[PET-OMat-S (machine-learned potential)] Mn2Ga5 (P4/mbm), -3% biaxial strain in the (001) plane: average volume per atom = 14.1 A^3/atom [expt.: unstrained Mn2Ga5 (P4/mbm): volume 15.19 Å³/atom (293 K, diffraction)]
[rVV10] XeC2O4F2 (C2/m), -3% biaxial strain in the (100) plane (remark: without LO-TO splitting): ω_max(Γ) = 2279 cm^-1
[DFT (PBEsol)] Sn3As4 (P-43m), at 2 GPa: electron effective mass = 0.24 m_0
[r2SCAN+rVV10] TiSn2S6 (P-31m): average volume per atom = 22.1 A^3/atom
[DFT (PBEsol)] HfRu3C (Pm-3m), +1.6% biaxial strain in the (110) plane: average volume per atom = 13.4 A^3/atom
[r2SCAN+rVV10] Ni2Se3 (Cmcm): average volume per atom = 20.3 A^3/atom
[r2SCAN meta-GGA] Pb3SnSeTe3 (R3m) (remark: doubtful): electron effective mass = 0.15 m_0
[WC] Nb5Pt2 (I4/mmm): N(E) within ~0.2 eV of EF = 0.936 states/eV per atom
[mBEEF] Y2CoNi4Ge3 (P-4m2) (remark: doubtful: it includes the strain energy of another functional's geometry): ΔEf = -0.69 eV atom⁻¹
[HSE06 hybrid DFT] ZrTiN2 (P2/m) (remark: doubtful: it includes the strain energy of another functional's geometry): energy relative to the ordered C2 structure = 23.40 meV per atom
[SCAN+rVV10] AuAg (P4/nmm) (remark: doubtful): mean Fermi speed = 10.43 10⁵ m/s
[WC] Ba2HfO4 (I4/mmm), +1% biaxial strain in the (110) plane: calculated E_gap = 3.36 eV
[DFT (PBEsol)] Sn4GeTe5 (I4/mmm), +3% uniaxial strain along [001]: average volume per atom = 30.9 A^3/atom
[DFT (PBEsol)] V2Ir (Fd-3m): N(E) within ~0.2 eV of EF = 0.490 states/eV per atom
[r2SCAN-L] SnAsS3 (R-3): calculated smallest direct gap = 1.085 eV
[DFT (PBEsol)] Mo2Zr2S5Te3 (P3m1), on the lattice of Mo2W2S5Te3: N(E) within ~0.4 eV of EF = 0.416 states/eV per atom, largest single-site spin moment (m_max) = 0.000 μB